Calculated properties

According to GGA-PBEsol, a neutral F interstitial in α-quartz GeO2 [P3221] (27-atom cell) has a largest shift of a host atom of 0.850 Å.
At the LDA level, the point defect Ga_Al in NaAlSi [P4/nmm] (1-in-8 replacement) shows a density of states within about 0.4 eV of the Fermi level of 0.165 states/eV per atom.
According to r²SCAN, the (100) surface of GaAlAs2 [Pmn21] (8.1 Å film) has an electron affinity of 3.78 eV.
At the GGA-PBE level, the VTaC₂(101̄0) surface [R3̄m] (3.6 Å slab) shows a calculated band gap of 0.00 eV.
At the GGA-PBEsol level, the W₂Mo(110) surface [Cmme] (5.1 Å slab) shows a density of states within about 0.2 eV of the Fermi level of 1.011 states/eV per atom.
According to GGA-PBEsol, KNaZn₂F₆ [Fm3̄m] (remark: doubtful) has a hole mass (harmonic mean over directions) of 1.119 m_e.
According to r²SCAN, the neutral point defect Vac_Si (site 3 of 5) in ordered Si₂.₅Ge₀.₅C₂ [Cm] (simulation box of 30 atoms) has a density of states within about 0.4 eV of the Fermi level of 0.200 states/eV per atom.
At the LDA level, a (110) film of CoAl (about 8 Å thick, with Ga for the outermost Al) shows a calculated band gap of 0.00 eV.
According to GGA-PBEsol, BiSbScFeO6 [R3] has a volume of 13.1 Å³/atom.
According to GFN1-xTB (tight binding), W₂Mo₂S₇Se [Pm] has a volume of 17.4 Å³/atom.
At the MACE-MPA-0 (machine-learned potential) level, low cristobalite (SiO₂) shows a volume of 15.5 Å³/atom. In the lab, it shows a volume of 14.36 Å³/atom (301 K, diffraction).
At the PBE0 level, Hg₃Zn₃Te₄Se₂ [Cm] (remark: doubtful: it includes the strain energy of another functional's geometry) shows an energy of mixing from HgZnSe2 and HgZnTe2 in the P3m1 structure of 6.728 meV/atom.
At the AM05 level, the neutral point defect Vac_N (next to 3 Nb and 3 Ti) in Ti₂NbMoN₄ [P3̄m1] (32-atom supercell, elemental reference states) (remark: doubtful: it includes the strain energy of another functional's geometry) shows a defect formation energy of 3.77 eV.
At the RPBE level, the (100) surface of rutile SnO2 [P42/mnm] (11.9 Å film) shows a surface energy of 0.84 J/m2.
At the GGA-PBE level, Ge3Si7 [Imm2] shows a lattice constant a of 3.933 Å, a lattice constant b of 19.64 Å and a lattice constant c of 5.550 Å.
According to GGA-PBE, L12 Ni₃Fe has a net moment of 1.21 μB/atom. When Ni3Fe (Pm-3m) is measured, the saturation moment per atom is 1.183 μB (magnetic induction).
At the PBEsol+D3 level, the LiC(010) surface [Immm] (12.1 Å slab) (remark: doubtful: it includes the strain energy of another functional's geometry) shows a surface energy of 1.17 J/m2.
At the GGA-PBE level, the Ta₂V₃CN₄(110) surface [I4/mmm] (8.4 Å slab) shows a calculated band gap of 0.00 eV.
At the GGA-PBE level, the point defect Fe_Pd in LiPd₂Sn [Fm3̄m] (1-in-16 replacement) shows a substitution energy of 1.60 eV.
At the r2SCAN+D3(BJ)-ATM level, an atomically thin sheet of CaCdBr₄ [P2/m] (number of layers: 1) shows an ionization energy of 7.76 eV.
At the GGA-PBEsol level, a (001)-oriented film of PdAu (approx. thickness: 12 Å, orientation: {111} (parent cubic basis), substitution: Ag for outermost Pd) shows a work function of 5.00 eV.
At the RPBE level, a neutral Ge-on-Si antisite in Ge2SiN4 [Cc] (28-atom cell, from the pure elements) (remark: doubtful: it includes the strain energy of another functional's geometry) shows a defect formation energy of 2.31 eV.
According to GGA-PBEsol, the neutral point defect Vac_Ti in Cu₄TiP₂As₂ [P4/mmm] (simulation box of 36 atoms) has a mean outward shift of the defect site's first shell of neighbours of -0.071 Å and a largest shift of a host atom of 1.054 Å.
At the r²SCAN level, the neutral point defect Vac_Hf in Hf₃InN₄ [Pm3̄m] (64-atom supercell, elemental reference states) shows a defect formation energy of 0.84 eV.
At the GGA-PBEsol level, the Cd₂HgSeTe₂(112̄0) surface [P3m1] (9.0 Å slab) shows a surface energy of 0.22 J/m2.
At the GGA-PBEsol level, Cl substituting for Se in CdMnSeTe [Cm] (1 in 8) shows a lattice constant a of 7.409 Å, a lattice constant b of 4.358 Å, a lattice constant c of 7.531 Å, a mean distance from the doped site to its 4 nearest neighbours of 2.746 Å and a change in volume per atom of 0.409 %.
According to PET-MAD-S 1.6 (machine-learned potential), the Al₆P₄SbAs(010) surface [Cm] (11.9 Å slab) has a surface energy of 0.97 J/m2.
At the LDA level, In3PAs2 [Imm2] shows a lowest optical phonon at the zone centre (negative if imaginary) of 53.01 cm⁻¹.
According to LDA, the In₃P₂As(010) surface [Imm2] (6.3 Å slab) has an electron affinity of 4.80 eV.
At the GGA-PBE level, the (110) surface of Rb2KCrF6 [Fm-3m] (12.7 Å film) shows a calculated band gap of 1.96 eV.
At the HSE level, InGa2Al3P6 [Cm] (remark: doubtful: it includes the strain energy of another functional's geometry) shows an energy of mixing from GaAlP2 and InAlP2 in the R3m structure of -1.855 meV/atom.
At the r²SCAN level, the (111) surface of L12 ScAl3 [Pm-3m] (14.1 Å film) (remark: doubtful: it includes the strain energy of another functional's geometry) shows a surface energy of 1.33 J/m2.